Calculated properties

Q: What does DFT (PBEsol) give for the (001) surface of Ca3N2 [C2/m] (15.1 Å film)?
A: The WF is 2.54 eV.

Task: estimate the r2SCAN meta-GGA result for a (110) film of GdPdBi (~12 Å thick).
Answer: average DOS within approximately ±0.2 eV of the Fermi level 0.140 states/eV per atom, degree of spin polarisation around E_F 41.45 % and maximum local spin moment 7.049 Bohr magnetons

In the lab, undoped SrP2 (P21/c) shows a band gap of 1.3 eV (UV-vis spectroscopy).
Q: What does HSE06 hybrid DFT give for substitutional lead on the phosphorus site (Pb(P)) (site 1 of 3) in monoclinic SrP₂ [No. 14] (on 1 of 24 sublattice sites)?
A: The computed largest spacing between adjacent energy levels near the Fermi level is 0.821 eV and the computed electronic gap between occupied and empty levels is 0.000 eV.

Task: estimate the optB86b-vdW result for Pd substituting for Ir in Sc3Ir3Ge2Si [P31m] (1 in 9).
Answer: average DOS within approximately ±0.4 eV of the Fermi level 0.395 states/eV per atom

Q: What does r2SCAN meta-GGA give for the tetragonal Pt₂CuZn(100) surface [No. 139] (slab thickness = 9.9 Å)?
A: The mean nearest-neighbor separation is 2.619 angstrom, the film thickness (nucleus to nucleus) is 7.976 angstrom and the shortest interatomic distance d_min is 2.588 angstrom.

Q: What does DFT (PBEsol) give for the (001) surface of Li2TeS3 [P21/c] (7.7 Å film)?
A: The E_vac − E_VBM is 5.59 eV.

Q: What does DFT (PBEsol) give for substitutional selenium on the arsenic site (Se(As)) in tetragonal BeZnGe₂As₄ [No. 121] (on 1 of 16 sublattice sites) (remark: doubtful)?
A: The ΔE_sub is -0.20 eV.

Q: What does r2SCAN meta-GGA give for the neutral carbon interstitial (Cᵢ) in triclinic Ba₂AgCu [No. 2] (32-atom supercell)?
A: The average DOS within approximately ±0.4 eV of the Fermi level is 0.690 states/eV per atom.

Q: What does DFT (PBEsol) give for orthorhombic Sc₂BiSbO₈ [No. 65]?
A: The CBM effective mass is 0.28 m_e.

Task: estimate the PET-OMat-S (machine-learned potential) result for a neutral arsenic monovacancy (V(As)) (site 1 of 3) in orthorhombic In₄Al₂P₃As₃ [No. 25] (24-atom simulation cell, with respect to the elemental phases).
Answer: defect formation energy 2.74 eV

Task: estimate the r2SCAN meta-GGA result for orthorhombic CsRbAuP [No. 40].
Answer: cell volume per atom 33.5 Å^3/atom

Task: estimate the r2SCAN meta-GGA result for the monoclinic Sr₂HfBiO₆(010) surface [No. 14] (slab thickness = 6.0 Å).
Answer: mean nearest-neighbor separation 2.103 angstrom, film thickness (nucleus to nucleus) 5.009 angstrom and shortest interatomic distance d_min 1.933 angstrom